First-principles data

| Crystal | expt. | Method | Lowest ω_opt(Γ) (r2SCAN+U, < 0 if imaginary) [cm⁻¹] | r2SCAN+U wavenumber of the highest optical mode at Γ excluding the non-analytical term [cm⁻¹] | r2SCAN+U frequency of the lowest cell-doubling zone-boundary phonon (imaginary modes listed as negative) [cm⁻¹] | Imaginary soft-mode frequency from r2SCAN with a Hubbard U correction (most negative value, 0 if none) [cm⁻¹] | Maximum phonon frequency ω_max calculated with r²SCAN+U [cm⁻¹] | Average phonon frequency (r2SCAN+U) [cm⁻¹] |
|---|---|---|---|---|---|---|---|---|
| orthorhombic copper germanate | highest zone-centre phonon 880 cm⁻¹ (orthorhombic, powder, 300 K, FT-Raman spectroscopy) | harmonic phonons (r2SCAN+U+rVV10, with PBEsol+U's Born charges) | 58 | 865 | 40 | 0 | 882 | 394 |
| calcite-type vanadium borate | - | harmonic phonons (r2SCAN+U, with PBEsol+U's Born charges) | 249 | 1214 | 157 | 0 | 1346 | 557 |